First-principles data

formula, space group, case, theory, remark, result, expt.
AuLiGa, F-43m, -, PBE+D3(BJ), -, D(E) averaged from about 0.2 eV below to about 0.2 eV above EF 0.427 states/eV per atom; mean magnitude of the group velocity on the Fermi surface 8.813 10⁵ m/s, -
chalcopyrite CuBS2, -, -, PET-OMAD-S (machine-learned potential), -, ΔEf -0.43 eV/atom, -
alpha-cristobalite silicon dioxide, -, "(001) face, film thickness 5.2 Å", HSE06@PBE, -, computed band-gap energy 5.30 eV, bulk SiO2 (phase not stated): band gap 9.0 eV (indirect)
aluminum oxide (Al2O3), R-3, "(11-20) face, film thickness 4.8 Å", MACE-MPA-0 (machine-learned potential), -, surface energy 1.34 J/m², Al2O3 (phase not stated): mean surface energy 0.905 J/m² (polycrystal)
KNaTe, Pnma, "(001) face, film thickness 4.6 Å", LDA, -, computed band-gap energy 1.89 eV, -
hexagonal gallium(III) phosphide, -, "(10-10) face, film thickness 13.2 Å", GGA-PBEsol, -, "computed direct gap Eg,dir 1.429 eV", "GaP (P63mc): band gap 2.19 eV (nanostructure, film, 10 K, photoluminescence excitation)"
Hf3Zr2S9Se, Cm, "two-dimensional crystal, 2-layer", rVV10, -, CBM depth below vacuum 5.35 eV, -
Ta4Nb4C7P, Imm2, -, GGA-PBEsol, -, V/N 11.9 A^3/atom, -
WC-type vanadium mononitride, -, "(11-20) face, film thickness 5.4 Å", GGA-PBEsol, -, D(E) averaged from about 0.2 eV below to about 0.2 eV above EF 0.762 states/eV per atom, -
Zr3Nb2Ga3, P6_3/mcm, "Sn at the Ga position, 1 out of 12", GGA-PBEsol, -, a 7.957 angstrom; cell parameter along the c axis 5.418 angstrom; avg. dopant–NN distance (11 neighbors) 2.935 angstrom; volume change per atom 1.251 %, -
MgH4ZnO4, -, "neutral vacancy on the O sublattice (3-fold site) in a sheet, 20-atom supercell, elemental reference states", rSCAN, doubtful: it includes the strain energy of another functional's geometry, formation energy E_f 4.04 eV, -
1T-SnSSe, -, "two-dimensional crystal, 3-layer", LDA, doubtful, CBM depth below vacuum 5.27 eV, -